Formula, Symmetry, System, Method, Remark, Result, experimental value
AuCd-type MoPt, -, (001)-oriented surface, DFT (PBE), -, WF 5.10 eV, -
Li₃ScBr₆, C2, -, hybrid DFT (HSE06), -, calculated band gap E_g 4.44 eV, -
KBaP₇, P2₁/m, -, r2SCAN+rVV10, -, ΔE_f -0.54 eV/atom, -
2H-CdI2, P-3m1, -, evGW0, -, calculated band gap E_g 3.85 eV, "band gap 3.48 eV (an indirect gap, at 77 K, by optical absorption, on a single crystal)"
Pt7Rh2Te8, R-3m, -, r2SCAN+rVV10, -, net magnetization 0.00 Bohr magnetons per atom, -
ThCu2P2, P-3m1, (01-11) surface, DFT (r2SCAN), -, surface energy σ 0.70 J/m^2, -
TlCu₃Se₂, R3m, -, DFT (r2SCAN), -, mass density 7.46 g/cc; decomposition energy (negative if stable) 80 meV/atom; crystal binding energy relative to isolated atoms 3.32 eV/atom, -
"SnS, doped with 10^20.2 cm⁻³ Na, grown at 700 °C with anion share 1", -, -, HSE (33% exact exchange) defect energies in mass action, -, base-10 logarithm of the hole concentration per cm³ 20.21; base-10 logarithm of the equilibrium solubility in cm⁻³ 20.22; chemical-potential supersaturation -0.00985 eV, -
Be-doped cubic BN (10^18.7 cm⁻³) grown at 1700 °C with an anion share of 1, -, -, our DFT code (r2SCAN), "in holes, at the solubility limit", doping limit in cm⁻³ (log10) 19.56, -
Gd₅Pt₃, P6₃/mcm, -, DFT (r2SCAN), -, maximum on-site magnetic moment 7.24 μB; net magnetization 2.23 T; magnitude of the spin polarisation of the Fermi-level density of states 31 %; ferromagnetic stabilization energy relative to the lowest competing magnetic order 6 meV per magnetic atom, -
Pb₂O(SeO₄), C2/m, -, hybrid DFT (HSE06), -, calculated band gap E_g 3.64 eV, -
Ag(100)|NiO|NiO|NiO at +0.3% strain, -, -, our DFT code (PBE), -, surface work function 4.23 eV; energy of ordering (ΔE_order) 143 meV; stress–thickness product σ_f·t_f 4.07 N/m; work of separation 0.936 J/m^2, -
W3TcGeAs5, Cm, (100) surface, RPBE, -, RPBE ΔE_ads(*H) -0.39 eV; RPBE ΔE_ads(*S) -1.17 eV; difference in energy of adsorption (H minus S) at the GGA-RPBE level 0.78 eV, -
PbTi₂SnO₆, P-1, (010)-oriented surface, r2SCAN+rVV10, -, surface energy σ 0.54 J/m^2, -
Rh3Ru/Ir(111) at +2% strain, -, -, RPBE, -, d-band centre (ε_d) -1.75 eV; minimum exchange energy with the second layer -0.35 eV; energy of adsorbed OH above the scaling-relation value -0.09 eV, -
"defective GaN (Δn_F = +1, Δn_N = +1, Δn_Si = +1, Δn_Ga = −1, config. 418448)", -, -, our DFT code (PBEsol), -, E − E_start -0.59 eV, -
H₂N-Si(O)-Si-OCH₃ dimer structure at ε = +1%, -, -, DFT (PBE), -, strain and crowding energy E_strain+crowding 0.85 eV per dimer; electron removal energy 4.03 eV, -
BaAu, P-6m2, -, DFT (PBE), -, net magnetization 0.00 Bohr magnetons per atom, -
SrCu₂O₂, I4₁/amd, N at the O position (N_O), "the study of a defect (r2SCAN, against HSE06's band edges)", -, ΔH_f of the defect at E_F = E_VBM + E_g/2 in its most favorable growth limit 3.15 eV, -
Y₈N₇, Fm-3m, compare: mixture, DFT (LDA), -, LDA equilibrium volume 15.02 Å3/atom; E_f (LDA) -1.916 eV/atom, -
ordered IrGe₀.₅Si₀.₅, P2₁/m, (001)-oriented surface, RPBE, -, RPBE ΔE_ads(*C) 2.99 eV; *CH₃ adsorption energy ΔE from RPBE 0.40 eV; ΔE_C* − ΔE_CH₃* from RPBE 2.58 eV, -
Hf₄Ge₅Sb₃, P4mm, -, DFT (r2SCAN), -, mass density 9.87 g/cc; decomposition energy (negative if stable) 50 meV/atom; crystal binding energy relative to isolated atoms 4.83 eV/atom; total DOS at the Fermi energy 0.36 per eV per atom, -
"SnSe:Na ([Na] = 10^19.58 cm⁻³, growth temperature 520 °C, anion share 1)", -, -, VASP (PBEsol with hybrid band edges), "in holes, at the solubility limit", doping limit in cm⁻³ (log10) 20.10, -
cubic CeO₂, -, -, r2SCAN+rVV10, -, net magnetization 0.00 Bohr magnetons per atom, -
OsBe₂H₆, Fm-3m, -, hybrid DFT (HSE06), -, "calculated smallest direct band-gap energy E_g,dir 3.88 eV", -
Tl₅TeI₃, P1, -, hybrid DFT (HSE06), -, calculated band gap E_g 1.86 eV, -
GeF₂, P2₁2₁2₁, (101)-oriented surface, r2SCAN+rVV10, -, ionization energy 6.86 eV, -
Li₇Mg₂Ga₇O₁₆, Pc, -, DFT (r2SCAN), -, net magnetization 0.00 Bohr magnetons per atom, -
NaGaAlF₇, Imma, -, DFT (r2SCAN), -, mass density 3.34 g/cc; decomposition energy (negative if stable) 17 meV/atom; crystal binding energy relative to isolated atoms 4.68 eV/atom, -
Pt₈Si₃, I4/mcm, -, DFT (r2SCAN), -, net magnetization 0.00 Bohr magnetons per atom, -
rhombohedral YOCl, -, (0001)-oriented surface, r2SCAN+rVV10, -, ionisation energy I at the semilocal level 8.22 eV; electron affinity at the semilocal level 3.48 eV, -
ScInSe₂, R-3m, -, DFT (r2SCAN), -, mass density 5.17 g/cc; decomposition energy (negative if stable) 39 meV/atom; crystal binding energy relative to isolated atoms 4.23 eV/atom, -